DFT results

Nd3IrSi2 (Pnma) by r2SCAN (remark: 4f moments left out) → net magnetization 0.00 μB per atom
ThOs2Ge2 (I4/mmm) by PBEsol → B0 183 GPa
tetragonal CdBeSe2 (I-42d, no. 122) by r²SCAN+rVV10 → calculated band gap 2.31 eV
tetragonal SmMn2Ge2 (I4/mmm, no. 139) by r2SCAN (remark: 4f moments left out) → maximum on-site magnetic moment 3.61 Bohr magnetons, magnetic polarization J 0.00 T, spin polarization ratio at the Fermi energy (absolute value) 0.00 %, energetic preference for ferromagnetism over the lowest-lying alternative ordering -67 meV per magnetic atom; vs lab value: saturation moment per atom = 0.68 μB (powder, 1.5 K, magnetisation to 7 T)
tetragonal Mn3Pd (P-4m2, no. 115) by r2SCAN → specific surface energy of the easiest face in its most favourable termination 1.63 J m-2, work function Φ for the most stable facet and termination 3.93 eV
NZP-type RbZr2(AsO4)3 by r2SCAN → density 3.83 g/cm3, energy relative to competing phases -40 meV atom⁻¹, cohesive energy (E_coh) 5.33 eV per atom
3R-CuInO2, (01-12)-oriented surface by the study of adsorption in HSE06+D4 (starting from r²SCAN's structures) → adsorption energy E_ads of OH calculated using HSE06 with the D4 dispersion correction 0.53 eV
tetragonal CsLiUF8 (I-4, no. 82) by r2SCAN → net magnetization 0.00 μB per atom
tetragonal Ag2BeSnTe4 (I-4, no. 82) by r²SCAN+rVV10 → ⟨γ⟩_Wulff 0.46 J m-2, flatness of the equilibrium crystal shape 1, Wulff shape elongation 1.01, particle sphericity from the Wulff construction 0.94, formation energy of a 5 nm nanoparticle -0.104 eV per atom
monoclinic Rb2SiS3 (C2/m, no. 12), (0 1 0)-oriented surface by r2SCAN → γ_surf 0.19 J m-2
monoclinic Ge5TeSe4 (Cm, no. 8) by G₀W₀@r²SCAN (with r²SCAN's spin-orbit coupling added) → calculated smallest direct gap from G0W0 with spin-orbit coupling 0.83 eV, calculated ΔEg (direct minus fundamental, SOC-corrected G0W0) 0.26 eV
rhombohedral Bi7Cd16GaSb8O48 (R3, no. 146) by r²SCANh → calculated band gap 3.06 eV